compound & symmetry & system & theory & remark & highest-frequency Γ mode without LO–TO splitting [cm^-1] & observed \\
\hline
tetragonal PbZn$_{4}$Se$_{5}$ & I4/mmm, no. 139 & - & MACE-MPA-0 (machine-learned potential) & without LO-TO splitting & 193 & - \\
GaSBr & - & two-dimensional structure, -0.5% biaxial strain in its plane & PBEsol & without LO-TO splitting & 352 & - \\
CoCu3Al3 & R3m & - & EAM (force field) & doubtful: it relaxed to a cell whose proportions differ from the given one's by over 8%; without LO-TO splitting & 290 & - \\
WTe2 & - & sheet & r²SCAN & without LO-TO splitting & 247 & - \\
hexagonal ordered Mg$_{0.5}$Zn$_{0.5}$O & P$\bar{6}$m2, no. 187 & - & PBEsol & without LO-TO splitting & 507 & - \\
orthorhombic NbRuIrCo & Pmmm, no. 47 & - & PBEsol & without LO-TO splitting & 214 & - \\
rock-salt MgO & - & +0.8% biaxial strain in the (111) plane & PBE & without LO-TO splitting & 360 & unstrained MgO (rocksalt, Fm-3m): highest zone-centre phonon = 396.5 cm⁻¹ (single crystal, 295 K, infrared reflectance) \\
In2AlAs3 & I-4m2 & -3.6% biaxial strain in the (110) plane, other dimensions held & PET-OMat-S (machine-learned potential) & without LO-TO splitting & 352 & - \\
L10 FePd & - & - & MEAM (force field) & without LO-TO splitting & 163 & - \\
trigonal AgScO$_{2}$ & P3m1, no. 156 & - & r²SCAN & without LO-TO splitting & 731 & - \\
zinc-blende ZnS & - & -3.6% biaxial strain in the (001) plane, other dimensions held & LDA & without LO-TO splitting & 340 & unstrained ZnS (F-43m): highest zone-centre phonon = 277 cm⁻¹ (Raman scattering at room temperature) \\
RuNiAl2 & P4/mmm & -2% biaxial strain in the (001) plane & PET-OMat-S (machine-learned potential) & without LO-TO splitting & 368 & - \\
trigonal ordered In$_{0.5}$Al$_{0.5}$N & P3m1, no. 156 & -2% biaxial strain in the (11-20) plane & PBEsol & without LO-TO splitting & 734 & - \\
wurtzite AlP & - & - & PBE & without LO-TO splitting & 425 & - \\
monoclinic Ge$_{4}$SSe$_{2}$Te & Cm, no. 8 & - & PET-OMat-S (machine-learned potential) & without LO-TO splitting & 226 & - \\
MgIr2O4 & Fd-3m & - & PBE & without LO-TO splitting & 545 & - \\